First-principles data

trigonal Na<sub>2</sub>K<sub>3</sub>RbAs<sub>2</sub> [No. 156] / HSE06 hybrid DFT / unit-cell parameter a: 5.362 angstrom / cell parameter along the c axis: 10.80 angstrom / density: 2.460 g/cc / mean nearest-neighbour (NN) spacing: 3.304 angstrom
WSi$_{2}$C$_{3}$ [P3m1, No. 156] / DFT (PBEsol) / density of electronic states g(E) within roughly 0.2 eV on either side of the Fermi level: 0.263 states/eV per atom / free-carrier plasma energy averaged over all directions: 2.848 eV / basal-plane Drude plasma energy ħω_p: 3.236 eV / ω$_{p}$ ∥ c: 1.843 eV / orientation-averaged ρλ product: 23.09 10⁻¹⁶ Ω m² / in-plane ρ$_{0}$ × λ (⊥ c): 18.12 10⁻¹⁶ Ω m²
WNi$_{4}$ [I4/m, No. 87], uniaxial [110] strain of +2.4%, laterally clamped / MEAM (force field) / wavenumber of the lowest-lying optical phonon at the Brillouin zone centre (negative if imaginary): 177.9 cm⁻¹
SnGe$_{5}$ [P-4m2, No. 115] / SOGGA / formation enthalpy: 0.0 eV per atom
La$_{4}$Cu$_{3}$Zn [P4/mmm, No. 123], 8 GPa / HSE06 hybrid DFT (remark: without LO-TO splitting) / highest phonon wavenumber at q = 0 (without LO–TO splitting): 148 cm⁻¹
CdMg3STe3 [R3m] / PET-MAD-S 1.6 (machine-learned potential) (remark: without LO-TO splitting) / highest phonon wavenumber at q = 0 (without LO–TO splitting): 301 cm⁻¹
La$_{2}$NiGa$_{3}$ [Pmm2, No. 25] / BEEF-vdW / atomic volume: 23 Å³/atom
CoPt$_{5}$ [P4/mmm, No. 123] / MACE-MPA-0 (machine-learned potential) / atomic volume: 15 Å³/atom
Ir$_{7}$Al [Fm-3m, No. 225] / DFT (PBEsol) / bulk elastic modulus: 351 GPa
w-boron nitride [P6$_{3}$mc, No. 186], applied [1-100]–[11-20] shear of +2.25% / DFT-LDA (remark: without LO-TO splitting) / highest phonon wavenumber at q = 0 (without LO–TO splitting): 1139 cm⁻¹ [measured: unstrained BN (hexagonal layered (h-BN), P63/mmc): highest zone-centre phonon = 1365 cm⁻¹ (powder, Raman spectroscopy)]
BaMg$_{2}$As$_{2}$ [Fddd, No. 70] / DFT (PBEsol) / Θ$_{D}$ (elastic): 241.6 K
AgSn2 [Fm-3m], on the lattice of CuSn2 / DFT (PBEsol) (remark: doubtful) / density of electronic states g(E) within roughly 0.2 eV on either side of the Fermi level: 0.445 states/eV per atom / average Fermi velocity: 11.16 10⁵ m/s
As₂OSSe [#1], -1.6% (010) biaxial strain / rVV10 / atomic volume: 22 Å³/atom
ScHfIrAg [F-43m, No. 216] / r2SCAN meta-GGA / formation enthalpy: -0.6 eV per atom
ZrRuSe [F-43m, No. 216] / r2SCAN meta-GGA (remark: without LO-TO splitting) / highest phonon wavenumber at q = 0 (without LO–TO splitting): 216 cm⁻¹
Ta$_{3}$W$_{4}$Nb [Pmm2, No. 25] / PET-OMAD-S (machine-learned potential) (remark: without LO-TO splitting) / highest phonon wavenumber at q = 0 (without LO–TO splitting): 263 cm⁻¹
Mg$_{2}$CdZn$_{2}$O$_{5}$ [I-4m2, No. 119] / MS-PBEl / formation enthalpy: -1.7 eV per atom
SrCaAuAl [Amm2] / PET-OMAD-S (machine-learned potential) / G$_{Hill}$: 12.76 GPa / Hill-averaged Young's modulus: 33.77 GPa / ν$_{H}$: 0.323 / polycrystalline longitudinal sound velocity: 3.079 km/s / transverse acoustic velocity v$_{T}$ in polycrystalline form: 1.573 km/s / Θ$_{D}$ (elastic): 172.2 K
Mo$_{2}$RuNi [P4/mmm, No. 123] / PET-OMAD-S (machine-learned potential) / atomic volume: 14 Å³/atom
tetragonal platinum(II) sulfide, +2% axial strain in the [100] direction / PET-OMat-S (machine-learned potential) / atomic volume: 19 Å³/atom [measured: unstrained PtS (P42/mmc): volume = 18.36 Å³/atom (diffraction)]
Sr$_{3}$Al$_{2}$As$_{3}$P [C2, No. 5], uniaxial [100] strain of +2.4%, laterally clamped / PET-OMat-S (machine-learned potential) (remark: without LO-TO splitting) / highest phonon wavenumber at q = 0 (without LO–TO splitting): 372 cm⁻¹
MoVSe$_{4}$ [P-6m2, No. 187] / rVV10 / formation enthalpy: -0.6 eV per atom
hexagonal lithium phosphide [P6$_{3}$/mmc, No. 194], 12 GPa / MACE-MPA-0 (machine-learned potential) / atomic volume: 12 Å³/atom [measured: Li3P (P63/mmc) at ambient pressure: volume = 14.63 Å³/atom (167 K, diffraction)]
Pd3Al [P63/mmc] / AM05 (remark: doubtful: it includes the strain energy of another functional's geometry) / formation enthalpy: -0.6 eV per atom
MgCd$_{2}$HgS$_{4}$ [I-42m, No. 121], (001) in-plane biaxial strain of -0.5% / r2SCAN meta-GGA / unit-cell parameter a: 5.797 angstrom / cell parameter along the c axis: 11.78 angstrom / density: 4.850 g/cc / mean nearest-neighbour (NN) spacing: 2.486 angstrom / min. Hg–1NN distance: 2.570 angstrom / first-shell Hg bond distance (max.): 2.570 angstrom
Ba$_{2}$InPO$_{6}$ [Fm-3m, No. 225] / HSE06 hybrid DFT (remark: doubtful) / orientationally averaged effective hole mass (harmonic average): 1.301 m₀
Cd4SeTe3 [Cmmm] / PET-OMat-S (machine-learned potential) / atomic volume: 28 Å³/atom
TiNb$_{2}$Si$_{2}$C$_{5}$ [P3m1, No. 156] / HSEsol / density of electronic states g(E) within roughly 0.2 eV on either side of the Fermi level: 0.324 states/eV per atom
Cs4Ca2Te3S [Cm] / PET-OMat-S (machine-learned potential) / max. Γ phonon freq. (computed cell): 266.6 cm⁻¹ / mixing enthalpy with respect to Ibam Cs$_{2}$CaTe$_{2}$ and Ibam Cs$_{2}$CaS$_{2}$: 3.387 meV per atom
Hg$_{5}$ZnSe$_{2}$Te$_{4}$ [P3m1, No. 156] / M05 / calculated minimum direct energy gap: 0.971 eV
MgZnHgO3 [P2/m], +2% uniaxial strain along [001] / DFT (PBEsol) / strain energy per atom: 1.405 meV per atom / uniaxial normal stress (compression negative): 2.210 GPa
rutile vanadium dioxide, 5 GPa / DFT (PBEsol) / density of electronic states g(E) within roughly 0.2 eV on either side of the Fermi level: 0.497 states/eV per atom / spin polarisation in the vicinity of the Fermi level: 76.18 % / highest spin moment of any atom: 0.842 Bohr magnetons